Calculated properties

## zircon-type LuVO4
hybrid DFT (HSE06) results
remark: without LO-TO splitting
highest phonon wavenumber at q = 0 (without LO–TO splitting): 946 cm-1
experiment: highest zone-centre phonon 899 cm⁻¹ (Raman)